First-principles data

monoclinic Y3Au4Al7 (C2/m); DFT (r2SCAN); mean atomic volume: 19.0 Å3/atom
hexagonal Zn2Zr3O8 (P63mc); DFT (r2SCAN); mean atomic volume: 12.6 Å3/atom
tetragonal NdZnSbO (P4/nmm); HSE06+D3; mean atomic volume: 19.7 Å3/atom
monoclinic NaHoO2 (C2/c); r²SCAN+rVV10; mean atomic volume: 13.2 Å3/atom
triclinic Cd31NiSe32 (P-1); DFT (r2SCAN); mean atomic volume: 22.9 Å3/atom
tetragonal AgCd2GaSe4 (I-42m); r²SCAN+rVV10; mean atomic volume: 26.4 Å3/atom
trigonal AgSb4Se7 (P-3m1); r²SCAN+rVV10; mean atomic volume: 25.8 Å3/atom
cubic potassium tantalate (KTaO3) (Pm-3m); hybrid DFT (HSE06); mean atomic volume: 12.7 Å3/atom; vs experiment: volume 12.69 Å³/atom (298 K, diffraction)
orthorhombic Sc6Pt5 (Immm); r²SCAN+rVV10; mean atomic volume: 18.6 Å3/atom
monoclinic thallium(III) selenide (Tl2Se3) (C2/c); DFT (r2SCAN); mean atomic volume: 28.8 Å3/atom
orthorhombic beryllium silicon nitride; r²SCAN+rVV10; mean atomic volume: 8.3 Å3/atom; vs experiment: volume 8.36 Å³/atom (diffraction)
UPd2Al3 (P6/mmm); DFT (r2SCAN); mean atomic volume: 17.7 Å3/atom
trigonal Rb2Cd3SnP4 (P-3m1); HSE06+D3; mean atomic volume: 25.6 Å3/atom
triclinic Lu2Mo4O15 (P-1); r²SCAN+U; mean atomic volume: 14.4 Å3/atom
tetragonal Sc4AuGa3 (P4/mmm); r²SCAN+rVV10; mean atomic volume: 18.7 Å3/atom
double perovskite Pb2MgTeO6 (Fm-3m); r²SCAN+rVV10; mean atomic volume: 12.6 Å3/atom; vs experiment: volume 12.79 Å³/atom (diffraction)
sodalite-type Sr4Al6O12Se; DFT (r2SCAN); mean atomic volume: 17.6 Å3/atom
NiPt7N16 (R-3); DFT (r2SCAN); mean atomic volume: 9.2 Å3/atom
cobalt aluminate spinel; r²SCAN+rVV10; mean atomic volume: 9.4 Å3/atom
monoclinic Na2B2Se7 (C2/c); DFT (r2SCAN); mean atomic volume: 24.0 Å3/atom; vs experiment: volume 23.54 Å³/atom (diffraction)
monoclinic Cd2Sn3O8 (C2/m); DFT (r2SCAN); mean atomic volume: 13.6 Å3/atom
monoclinic CuSi2P3 (Cc); r²SCAN+rVV10; mean atomic volume: 17.7 Å3/atom
tetragonal Ca2Mg2As2O (I4/mmm); r²SCAN+rVV10; mean atomic volume: 18.8 Å3/atom
rhombohedral Ni3Ir2 (R-3m); DFT (r2SCAN); mean atomic volume: 12.4 Å3/atom